Computed values

| compound | space group | case | functional | remark | result | observed |
|---|---|---|---|---|---|---|
| GaAgTe2 | I-42d, tetragonal | - | PBEsol | - | Voigt–Reuss–Hill shear modulus 18.12 GPa; VRH-averaged elastic modulus E 48.41 GPa; elastic constant C11 65.70 GPa; elastic constant C12 41.68 GPa; elastic constant C13 41.49 GPa | - |
| TaOS | Cmmm, orthorhombic | - | MACE-MPA-0 (machine-learned potential) | - | Voigt–Reuss–Hill shear modulus 75.29 GPa; VRH-averaged elastic modulus E 196.0 GPa; isotropic Poisson ratio (VRH) 0.302; longitudinal sound speed in the polycrystalline material 5.692 km s⁻¹; polycrystalline transverse sound velocity 3.033 km s⁻¹; Debye temperature Θ_D from the average sound velocity 404.7 K | - |
| SnSi4Ge5 | Imm2, orthorhombic | - | MACE-MPA-0 (machine-learned potential) | - | Voigt–Reuss–Hill shear modulus 35.09 GPa; VRH-averaged elastic modulus E 89.91 GPa; isotropic Poisson ratio (VRH) 0.281; Vickers hardness predicted by an empirical model 5.299 GPa; longitudinal sound speed in the polycrystalline material 5.179 km s⁻¹; polycrystalline transverse sound velocity 2.858 km s⁻¹ | - |
| K4PbP2 | R-3m | - | PET-OMat-S (machine-learned potential) | - | Voigt–Reuss–Hill shear modulus 8.25 GPa; VRH-averaged elastic modulus E 20.64 GPa; elastic constant C11 25.84 GPa; elastic constant C12 9.11 GPa; elastic constant C13 6.25 GPa; elastic constant C33 29.45 GPa | - |
| RuSi | P213 | on the lattice of CoSi | PBE | - | Voigt–Reuss–Hill shear modulus 193.6 GPa; VRH-averaged elastic modulus E 516.9 GPa; elastic constant C11 765.0 GPa; elastic constant C12 400.6 GPa; elastic constant C44 201.6 GPa | - |
| AuAg7InSn | Pm | - | SevenNet-0 (machine-learned potential) | - | Voigt–Reuss–Hill shear modulus 10.41 GPa; VRH-averaged elastic modulus E 29.80 GPa; isotropic Poisson ratio (VRH) 0.431; longitudinal sound speed in the polycrystalline material 2.925 km s⁻¹; polycrystalline transverse sound velocity 1.015 km s⁻¹; Debye temperature Θ_D from the average sound velocity 127.7 K | - |
| TiPt2NiSi4 | Pm | - | MACE-MPA-0 (machine-learned potential) | - | Voigt–Reuss–Hill shear modulus 54.96 GPa; VRH-averaged elastic modulus E 147.1 GPa | - |
| Ta3HfSi4 | Pm, monoclinic | - | PET-OMAD-S (machine-learned potential) | - | Voigt–Reuss–Hill shear modulus 89.61 GPa; VRH-averaged elastic modulus E 229.9 GPa; isotropic Poisson ratio (VRH) 0.283; longitudinal sound speed in the polycrystalline material 5.135 km s⁻¹; polycrystalline transverse sound velocity 2.826 km s⁻¹; Debye temperature Θ_D from the average sound velocity 376.7 K | - |
| AlBNAs | P-6m2 | on the lattice of AlBNP | PBE+D3(BJ) | - | Voigt–Reuss–Hill shear modulus 40.23 GPa; VRH-averaged elastic modulus E 107.9 GPa; elastic constant C11 499.6 GPa; elastic constant C12 239.6 GPa; elastic constant C13 14.84 GPa | - |
| Hf2SrBaO6 | Fm-3m, cubic | - | LDA | - | Voigt–Reuss–Hill shear modulus 113.1 GPa; VRH-averaged elastic modulus E 282.6 GPa; elastic constant C11 390.9 GPa; elastic constant C12 86.00 GPa; elastic constant C44 92.51 GPa | - |
| CdZn2S2Te | Imm2 | - | MACE-MPA-0 (machine-learned potential) | - | Voigt–Reuss–Hill shear modulus 18.22 GPa; VRH-averaged elastic modulus E 48.84 GPa; isotropic Poisson ratio (VRH) 0.341; longitudinal sound speed in the polycrystalline material 3.952 km s⁻¹; polycrystalline transverse sound velocity 1.943 km s⁻¹; Debye temperature Θ_D from the average sound velocity 222.3 K | - |
| Al2CoCu | P4/mmm, tetragonal | - | SevenNet-l3i5 (machine-learned potential) | doubtful: it relaxed to a cell whose proportions differ from the given one's by over 8% | Voigt–Reuss–Hill shear modulus 52.49 GPa; VRH-averaged elastic modulus E 141.3 GPa; elastic constant C11 223.7 GPa; elastic constant C12 125.8 GPa; elastic constant C13 134.9 GPa; elastic constant C33 158.5 GPa | - |
| Sn3ZrTe8 | R-3m, rhombohedral | - | PET-OMat-S (machine-learned potential) | - | Voigt–Reuss–Hill shear modulus 8.65 GPa; VRH-averaged elastic modulus E 22.77 GPa; elastic constant C11 35.16 GPa; elastic constant C12 15.54 GPa; elastic constant C13 13.67 GPa; elastic constant C33 30.48 GPa | - |
| CdS | P63mc, hexagonal | keeping the CdSe lattice | SevenNet-0+D3(BJ) (machine-learned potential) | - | Voigt–Reuss–Hill shear modulus 17.34 GPa; VRH-averaged elastic modulus E 43.59 GPa; elastic constant C11 54.70 GPa; elastic constant C12 20.89 GPa; elastic constant C13 14.52 GPa; elastic constant C33 59.65 GPa | unstrained CdS (B4 (α-ZnS type), P63mc): C11 84.31 GPa (300 K); unstrained CdS (P63mc): C13 51 GPa; unstrained CdS (hexagonal, P63mc): shear modulus 15 GPa (293 K, polycrystal average from single-crystal data), Young's modulus 42 GPa (293 K, polycrystal average from single-crystal data); unstrained CdS (hexagonal, class 6mm, P63mc): C33 93.8 GPa; unstrained CdS (wurtzite, P63mc): C12 58.1 GPa (300 K) |
| Al2Nb5C3 | R-3m, rhombohedral | - | SevenNet-l3i5 (machine-learned potential) | - | Voigt–Reuss–Hill shear modulus 78.90 GPa; VRH-averaged elastic modulus E 207.1 GPa; elastic constant C11 290.1 GPa; elastic constant C12 128.6 GPa; elastic constant C13 135.9 GPa; elastic constant C33 277.5 GPa | - |
| cuprite (Cu2O) | - | - | PBEsol | - | Voigt–Reuss–Hill shear modulus 5.72 GPa; VRH-averaged elastic modulus E 16.90 GPa; elastic constant C11 140.0 GPa; elastic constant C12 125.1 GPa; elastic constant C44 4.78 GPa | shear modulus 10.3 GPa (single crystal, ultrasonic), Young's modulus 30.12 GPa (cuprite, 293 K), C11 116.5 GPa (pulse-echo), C12 105 GPa (cuprite, simple cubic, quoted earlier experiment), C44 12.1 GPa (pulse-echo) |
| Sn3N4 | P31c | - | PBEsol | - | Voigt–Reuss–Hill shear modulus 43.96 GPa; VRH-averaged elastic modulus E 117.3 GPa; elastic constant C11 179.1 GPa; elastic constant C12 90.69 GPa; elastic constant C13 84.81 GPa | Sn3N4 (γ, spinel, Fd-3m): shear modulus 64 GPa (nanoindentation) |
| Zn3Se2Te | P63mc | - | PET-OMAD-S+D3(BJ) (machine-learned potential) | - | Voigt–Reuss–Hill shear modulus 25.44 GPa; VRH-averaged elastic modulus E 67.07 GPa; elastic constant C11 98.18 GPa; elastic constant C12 48.97 GPa; elastic constant C13 34.56 GPa; elastic constant C33 120.3 GPa | - |
| Mo3Te | Fm-3m, cubic | - | PET-OMat-S (machine-learned potential) | - | Voigt–Reuss–Hill shear modulus 25.19 GPa; VRH-averaged elastic modulus E 72.13 GPa; elastic constant C11 209.3 GPa; elastic constant C12 159.2 GPa; elastic constant C44 25.30 GPa; isotropic Poisson ratio (VRH) 0.432 | - |
| Ba2TiRuO6 | P4/mmm | - | MACE-MPA-0 (machine-learned potential) | - | Voigt–Reuss–Hill shear modulus 79.53 GPa; VRH-averaged elastic modulus E 205.1 GPa; elastic constant C11 249.5 GPa; elastic constant C12 121.3 GPa; elastic constant C13 120.0 GPa; elastic constant C33 241.9 GPa | - |
| Al2PN | P-4m2, tetragonal | - | PET-OMAD-S (machine-learned potential) | - | Voigt–Reuss–Hill shear modulus 67.12 GPa; VRH-averaged elastic modulus E 170.4 GPa; elastic constant C11 233.5 GPa; elastic constant C12 43.31 GPa; elastic constant C13 94.48 GPa; elastic constant C33 177.2 GPa | - |
| wurtzite GaAs | - | - | GFN1-xTB (tight binding) | - | Voigt–Reuss–Hill shear modulus 27.46 GPa; VRH-averaged elastic modulus E 70.26 GPa; elastic constant C11 94.39 GPa; elastic constant C12 35.75 GPa; elastic constant C13 25.40 GPa; elastic constant C33 116.3 GPa | GaAs (F-43m): shear modulus 46.6 GPa; GaAs (zincblende, F-43m): Young's modulus 120 GPa |
| Ag4Se3 | R-3m, rhombohedral | - | PET-OMat-S (machine-learned potential) | - | Voigt–Reuss–Hill shear modulus 8.64 GPa; VRH-averaged elastic modulus E 24.80 GPa; elastic constant C11 75.68 GPa; elastic constant C12 64.08 GPa; elastic constant C13 54.47 GPa; elastic constant C33 75.70 GPa | - |
| B5NP2As2 | R3m, rhombohedral | - | PET-OMAD-S (machine-learned potential) | - | Voigt–Reuss–Hill shear modulus 85.66 GPa; VRH-averaged elastic modulus E 218.7 GPa; elastic constant C11 257.6 GPa; elastic constant C12 156.3 GPa; elastic constant C13 59.25 GPa; elastic constant C33 406.5 GPa | - |